First-principles data

Crystal & Space group & Case & experiment & Method & Remark & Result \\
\hline
NbAu₄ & - & (0001)-oriented film, about 12 Å thick ({111} on the underlying cubic axes), with Hg for the outermost Au & - & r2SCAN meta-GGA & - & mean density of states in a window of roughly ±0.2 eV centred on E_F 0.613 states/eV per atom \\
Mg₂CdZn₂Te₅ & I4̄m2 & - & - & r²SCAN+D3(BJ)-ATM+SOC & - & calculated band gap 1.61 eV \\
SrPtCuZn & R3m & - & - & r2SCAN meta-GGA & - & lattice constant a 4.348 Å; c-axis lattice parameter 15.71 Å \\
ScSb₃Se₃Te₃ & Cm & neutral Te vacancy defect (site 1 of 3), 30-atom cell & - & mTASK & - & calculated largest gap near E_F 0.267 eV; calculated electronic gap between occupied and empty levels 0.267 eV \\
1T-PtS2 & P-3m1 & - & band gap 0.95 eV & HSE06 hybrid DFT & - & calculated largest gap near E_F 1.203 eV; calculated electronic gap between occupied and empty levels 1.203 eV \\
VMoNi₁₂In₂ & I4/mmm & - & - & vdW-DF3-opt2 & - & mean density of states in a window of roughly ±0.4 eV centred on E_F 0.783 states/eV per atom \\
Pt₅PbSi & P4/mmm & neutral Pt-on-Si antisite, 28-atom cell, from the pure elements & - & HSE06 hybrid DFT & doubtful: it includes the strain energy of another functional's geometry & formation energy 4.63 eV \\
BaSr₂In₃(101) slab & P4/mmm & 7.7 Å film & - & v2-sregTM & - & mean density of states in a window of roughly ±0.2 eV centred on E_F 0.629 states/eV per atom \\
MnBr₂ & P6₃mc & nanosheet, 2 layers & - & HSE06 hybrid DFT & - & CBM depth below vacuum 3.28 eV \\
CoSn₄(001) slab & I4₁/acd & 17.3 Å film & - & r2SCAN meta-GGA & - & ⟨d_NN⟩ 2.648 Å; height difference between the highest and lowest nuclei in the film 14.76 Å; min. internuclear distance 2.587 Å \\
Ta₂MoCo₈Ni & P3m1 & neutral Co vacancy defect (next to 6 Co, 2 Mo, 1 Ni and 3 Ta), 36-atom cell, from the pure elements & - & r2SCAN meta-GGA & doubtful: it includes the strain energy of another functional's geometry & formation energy 1.22 eV \\
cinnabar-type HgO & - & Fe atom occupying a Hg lattice site, 1 in 12 & - & r2SCAN meta-GGA & doubtful: the moment doesn't fit the electron count, so bands are partly filled on this k-mesh & net μ_spin per cell 4.824 μ_B; maximum local spin moment 3.781 μ_B \\
Zr6N2O & Pnnm & (001) surface, 14.6 Å film & - & HSE06 hybrid DFT & doubtful: it includes the strain energy of another functional's geometry & surface energy γ 2.25 J m⁻² \\
Be₃CdZn₂Te₆ & P3m1 & Br atom occupying a Te lattice site (site 2 of 6), 1 in 24 & - & r2SCAN meta-GGA & - & substitution energy 1.14 eV \\
vacancy-ordered double perovskite Rb₂TeI₆ & P4/mnc & neutral Te vacancy defect, 36-atom cell & undoped Rb2TeI6 (P4/mnc): optical gap 1.43 eV (optical) & DD-RSH-CAM & doubtful: the cell, or its vacuum, may be too small for this result & calculated largest gap near E_F 1.986 eV; calculated electronic gap between occupied and empty levels 1.986 eV \\
Hf2Zr5NbN8 & P2/m & - & - & HSE06 hybrid DFT & - & mean density of states in a window of roughly ±0.4 eV centred on E_F 0.268 states/eV per atom \\
Sr₂CoAuN & P4/mmm & neutral Co vacancy defect, 30-atom cell & - & HSE06 hybrid DFT & doubtful & net μ_spin per cell 1.211 μ_B; maximum local spin moment 1.672 μ_B \\
CaHfIr & P4/nmm & Ta atom occupying a Hf lattice site, 1 in 8 & - & r2SCAN meta-GGA & - & substitution energy 0.57 eV \\
LaUW₂B₈ & Amm2 & - & - & HSE06 hybrid DFT & - & calculated band gap 0.00 eV \\
Cd₂HgSe₂Te(100) slab & Imm2 & 11.0 Å film & - & optB86b-vdW & - & CBM depth below vacuum 4.66 eV \\
CuAlSTe & I2₁2₁2₁ & Ge atom occupying an Al lattice site, 1 in 8 & - & N12 & doubtful: it includes the strain energy of another functional's geometry & substitution energy 1.66 eV \\
Rb₈Na₄BiAs₃ & Imm2 & - & - & GGA-PBEsol & - & formation energy -0.34 eV per atom \\
InNiBi & F-43m & Al substituting for Ni, 1 in 8 & - & GGA-PBEsol & - & substitution energy 0.82 eV \\
Co3Si & I4/mcm & Ge substituting for Si, 1 in 8 & - & HSE06 hybrid DFT & doubtful: it includes the strain energy of another functional's geometry & substitution energy 0.37 eV \\